cubic CoAl (P213) (at the lattice parameters of PtAl) was studied in DFT-PBEsol, where its magnetic moment equals 0.42 μB/atom.

Within PET-OMat-S (machine-learned potential), MoSi2-type Ti2Pd (I4/mmm) (+1% uniaxial strain along [001]) is found to have a volume of 16.2 Å³/atom. Measurements on unstrained Ti2Pd (I4/mmm) find a volume of 16.00 Å³/atom (diffraction).

Within rSCAN, cubic KZnF3 (Pm-3m) (at the lattice parameters of KPdF3) is found to have a computed smallest direct gap of 5.387 eV.

Within DFT-PBEsol, monoclinic Co2Pt5Ni3 (C2/m) ((001) biaxial strain, ε = +1.6%) is found to have a longest distance from Pt to its first shell of neighbours of 2.682 Å and a strain normal to the (001) plane of -1.397 %.

Within PBEsol+DMFT, La2NiO4 (Cmce) is found to have a largest lasting moment of a d shell in the paramagnet of 1.837 μB and a largest instantaneous moment of a d shell of 1.888 μB.

monoclinic Sr3RuO6 (C2/m) (uniaxial [100] strain of -1.5%, laterally clamped) was studied in DFT-r2SCAN, where its magnetic moment equals 0.20 μB/atom.

Within evGW0@PBEsol, orthorhombic B8P6SbAs (Amm2) (-1.2% uniaxial deformation along [001]) is found to have a computed smallest direct gap of 1.608 eV.

Within HSE06+D3(BJ), orthorhombic CN2OSe2 (P212121) (remark: doubtful: it includes the strain energy of another functional's geometry) is found to have a formation energy of 0.50 eV/atom.

rhombohedral PdPt2Si4 (R-3m) ((0001) biaxial strain, ε = -0.8%) was studied in CHGNet 0.3.0 (machine-learned potential), where its volume equals 15.8 Å³/atom.

trigonal AlScPt2Ga2 (P-3m1) was studied in DFT-r2SCAN, where its formation energy equals -0.88 eV/atom.

Within optB88-vdW, scheelite-type SrWO4 (-1.5% uniaxial deformation along [110]) is found to have a volume of 14.8 Å³/atom.

orthorhombic Pb2Sn2SeS3 (Cmmm) (+1% uniaxial deformation along [001]) was studied in N12, where its volume equals 25.9 Å³/atom.

Within DFT-PBEsol, Cr13CoIr2 (P4/mmm) (remark: doubtful) is found to have a density of 9.939 g/cm³, a mean distance to the nearest neighbour of 2.437 Å, a lattice constant a of 5.727 Å, a lattice constant c of 5.701 Å and a mean distance from the Cr site to its first shell of neighbours of 2.594 Å.

orthorhombic InPSTe2 (Imm2) was studied in MACE-MPA-0 (machine-learned potential), where its formation energy equals 0.05 eV/atom.

Within sX-LDA, triclinic Sn2Te3 (P1) ((001) biaxial strain, ε = +1%) is found to have a computed band gap of 0.49 eV.

tetragonal PdZnIn4 (P4/mmm) was studied in DFT-PBEsol (remark: without LO-TO splitting), where its highest zone-center phonon equals 171 cm-1.

Within PET-OMat-S+D3(BJ) (machine-learned potential), C28H30O2S2 (P-1) is found to have a lowest optical phonon at the zone centre (negative if imaginary) of 30.10 cm⁻¹.

Within AM05, CuAg6Sn2 (P-62m) (remark: doubtful: the k-mesh, or the interpolation on it, may be too coarse) is found to have a density of states within about 0.2 eV of the Fermi level of 0.240 states/eV per atom.

triclinic Ba4Cu2Au (P1) (P1 ordering) was studied in DFT-HSE06 (remark: doubtful: it includes the strain energy of another functional's geometry), where its energy relative to the C2/m order equals -0.402 meV/atom.

Within DFT-HSE06, monoclinic Ta4Pd3Au (Pm) is found to have a computed band gap of 0.00 eV.

Within r2SCAN+rVV10, trigonal Ge3S2Te4 (P3m1) is found to have a density of states within about 0.2 eV of the Fermi level of 0.618 states/eV per atom.

Within DFT-r2SCAN, orthorhombic Hf2AuAg (Pmma) is found to have a density of 14.33 g/cm³, a mean distance to the nearest neighbour of 2.846 Å, a lattice constant a of 4.878 Å, a lattice constant b of 4.876 Å, a lattice constant c of 6.447 Å and a mean distance from the Hf site to its 14 nearest neighbours of 3.143 Å.

monoclinic TiTeSe2 (Pm) (+2.4% uniaxial deformation along [100]) was studied in rev-vdW-DF2, where its energy relative to the unstrained cell equals 3.697 meV/atom and its uniaxial stress, positive in tension equals 2.251 GPa.

Within DFT-r2SCAN, monoclinic InAl2GaSb3As (Pm) is found to have a formation energy of -0.26 eV/atom.